- celestine (SrSO4) in Pnma: HSE06 (remark: without LO-TO splitting) highest-frequency Γ mode without LO–TO splitting 1271 cm-1 [lab value: highest zone-centre phonon 1190 cm⁻¹ (295 K, Raman spectroscopy)]
- monoclinic YSc₃O₆ in P2₁/m: r2SCAN (remark: without LO-TO splitting) highest-frequency Γ mode without LO–TO splitting 681 cm-1
- ilmenite-type sodium niobate in R-3: r2SCAN (remark: without LO-TO splitting) highest-frequency Γ mode without LO–TO splitting 795 cm-1
- monoclinic Ca₂ErTaO₆ in Pc: r2SCAN (remark: without LO-TO splitting) highest-frequency Γ mode without LO–TO splitting 757 cm-1
- BeSiN2 in Pna21: HSE06 (remark: without LO-TO splitting) highest-frequency Γ mode without LO–TO splitting 1068 cm-1
- trigonal Zn₂Sc₃In₅Sn₂O₁₈ in P3: r2SCAN (remark: without LO-TO splitting) highest-frequency Γ mode without LO–TO splitting 683 cm-1
- tetragonal Ba₃O₂(O₂) in P4/nmm: r2SCAN (remark: without LO-TO splitting) highest-frequency Γ mode without LO–TO splitting 917 cm-1
- pyrochlore yttrium hafnate: r2SCAN (remark: without LO-TO splitting) highest-frequency Γ mode without LO–TO splitting 811 cm-1
- monoclinic germania in Cm: r2SCAN (remark: without LO-TO splitting) highest-frequency Γ mode without LO–TO splitting 904 cm-1 [lab value: GeO2 (rutile, P42/mnm): highest zone-centre phonon 870 cm⁻¹ (B2g Raman)]
- orthorhombic LaHfTaO₆ in P2₁2₁2₁: HSE06 (remark: without LO-TO splitting) highest-frequency Γ mode without LO–TO splitting 860 cm-1
- La17GdO24Cl6 in P2/m: r2SCAN (remark: without LO-TO splitting) highest-frequency Γ mode without LO–TO splitting 605 cm-1
- LaAsO4 in I41/a: r2SCAN (remark: without LO-TO splitting) highest-frequency Γ mode without LO–TO splitting 830 cm-1
- monoclinic tin tungstate in C2/c: r2SCAN (remark: without LO-TO splitting) highest-frequency Γ mode without LO–TO splitting 936 cm-1 [lab value: SnWO4 (Pnna): highest zone-centre phonon 778 cm⁻¹ (powder, micro-Raman spectroscopy)]
- Sr3V2O8 in R-3m: r2SCAN (remark: without LO-TO splitting) highest-frequency Γ mode without LO–TO splitting 899 cm-1
- tetragonal NdThGeTaO₈ in I-4: r2SCAN (remark: without LO-TO splitting) highest-frequency Γ mode without LO–TO splitting 836 cm-1
- monoclinic Sr₂HfZrO₆ in P2₁/c: r2SCAN (remark: without LO-TO splitting) highest-frequency Γ mode without LO–TO splitting 801 cm-1
- rhombohedral Mg₂HfZrO₆ in R3: HSE06 (remark: without LO-TO splitting) highest-frequency Γ mode without LO–TO splitting 675 cm-1
- Ba3Mo2O9 in R-3c: r²SCAN+U (remark: without LO-TO splitting) highest-frequency Γ mode without LO–TO splitting 845 cm-1
- SrCa5W2O12 in R3: HSE06 (remark: without LO-TO splitting) highest-frequency Γ mode without LO–TO splitting 839 cm-1
- monoclinic Pb₂WO₅ in C2/m: r2SCAN (remark: without LO-TO splitting) highest-frequency Γ mode without LO–TO splitting 946 cm-1 [lab value: highest zone-centre phonon 923 cm⁻¹ (powder, Raman and infrared spectroscopy)]
- orthorhombic Pb₂ZnSi₂O₇ in Fddd: r2SCAN (remark: without LO-TO splitting) highest-frequency Γ mode without LO–TO splitting 1031 cm-1
- tetragonal strontium peroxide in I4/mmm: r²SCAN0 (remark: without LO-TO splitting) highest-frequency Γ mode without LO–TO splitting 1001 cm-1 [lab value: highest zone-centre phonon 865 cm⁻¹ (powder, Raman)]
- rhombohedral indium sulfide bromide in R3m: HSE06+D3 (remark: without LO-TO splitting) highest-frequency Γ mode without LO–TO splitting 290 cm-1
- orthorhombic MgZr₂O₅ in Cmcm: HSE06 (remark: without LO-TO splitting) highest-frequency Γ mode without LO–TO splitting 736 cm-1